DFT results

r²SCAN predicts that tetragonal Hg3BN3 [P4/mmm] has a lowest optical phonon at the zone centre (negative if imaginary) of 29.48 cm⁻¹. GGA-PBE predicts that monoclinic Ni3Co4TiSi4 [Pm] has a volume of 11 Å³/atom. PBE+U gives cubic AlFeLa2O6 [Fm-3m] (at 12 GPa) (remark: doubtful) a volume of 11 Å³/atom. DFT-LDA gives Pb3Se2Te [C2/m] (C2/m order) a volume of 29 Å³/atom. GGA-PBEsol gives orthorhombic NbPF [Cmmm] a density of states within about 0.2 eV of the Fermi level of 0.541 states/eV per atom. DFT-LDA predicts that trigonal ordered Si1.5Ge0.5C [P3m1] has a density of states within about 0.4 eV of the Fermi level of 0.170 states/eV per atom. WC predicts that ZrN [Fm-3m] (on the lattice of NbN) (remark: doubtful) has a mean Fermi velocity of 11.41 10⁵ m/s. LAK gives cubic SrHfO3 [Pm-3m] an electron effective mass of 0.50 m_e. GGA-PBE gives orthorhombic WTiO5 [Pmn21] (-0.8% biaxial strain in the (001) plane) a calculated smallest direct gap of 1.716 eV. GGA-PBEsol predicts that NbWMoSi6 [Fmm2] has a density of states within about 0.2 eV of the Fermi level of 0.284 states/eV per atom. GGA-PBEsol predicts that monoclinic CdSnSeTe [Cm] (on the lattice of SnGeSeTe) has a mean distance to the nearest neighbour of 2.889 Å and a mean distance from the Cd site to its 6 nearest neighbours of 2.928 Å. MACE-MPA-0 (machine-learned potential) predicts that tetragonal ordered PbZr0.5Ti0.5O3 [P4/mmm] has a shear modulus (Hill average) of 78.98 GPa, a Young's modulus (Hill average) of 204.6 GPa, an elastic constant C11 of 272.3 GPa, an elastic constant C12 of 122.6 GPa, an elastic constant C13 of 105.8 GPa and an elastic constant C33 of 283.2 GPa. Experiment gives PbZr0.5Ti0.5O3 (alloy) a shear modulus of 30 GPa (ceramic, sample possibly porous). PBE+D3(BJ) gives Cd [Fm-3m] a calculated band gap of 0.0 eV. When Cd (P63/mmc) is measured, the band gap is 0 eV (a metal, no gap). PBE0@PBE gives tetragonal SnC3 [P-4m2] (-1.6% uniaxial strain along [001]) a calculated smallest direct gap of 2.086 eV. GGA-PBEsol gives orthorhombic GeSc2SeTe3 [Imm2] (remark: without LO-TO splitting) a highest zone-center phonon of 232 cm-1. GGA-PBE gives rhombohedral SnSb7 [R3m] (+1% uniaxial strain along [11-20], other dimensions held) a calculated band gap of 0.0 eV. revPBE predicts that a sheet of NbSe2 (-1.2% uniaxial strain in its plane, at right angles to a shortest lattice vector) has a calculated band gap of 0.0 eV. rev-vdW-DF2 gives hexagonal ordered Ta0.5Nb0.5Te2 [P-6m2] (+2% biaxial strain in the (0001) plane) (remark: doubtful) an energy relative to the unstrained cell of 7.678 meV/atom. GGA-PBEsol gives K2NaCl3 [P-3m1] (+0.75% biaxial strain in the (0001) plane) a strain normal to the (0001) plane of -0.702 %. PW91 predicts that monoclinic GeTi3O8 [C2] has a calculated smallest direct gap of 3.462 eV. GGA-PBE predicts that monoclinic ordered Ga0.5In0.5YN2 [P2/m] has a calculated band gap of 1.7 eV. GGA-PBEsol gives monoclinic ordered Sc0.125Al0.875N [Cm] a lattice constant a of 9.991 Å, a lattice constant b of 6.346 Å, a lattice constant c of 5.490 Å, a density of 3.300 g/cm³, a mean distance to the nearest neighbour of 1.898 Å and a β of the conventional cell of 90.06 °. GGA-PBE predicts that PtFe [Pm-3m] (on the lattice of CoFe) has a mean distance to the nearest neighbour of 2.462 Å and a mean distance from the Pt site to its 8 nearest neighbours of 2.462 Å. revPBE gives monoclinic ordered La4N2Te1.5Se1.5 [Pm] (remark: doubtful: it includes the strain energy of another functional's geometry) a formation energy of -1.7 eV/atom.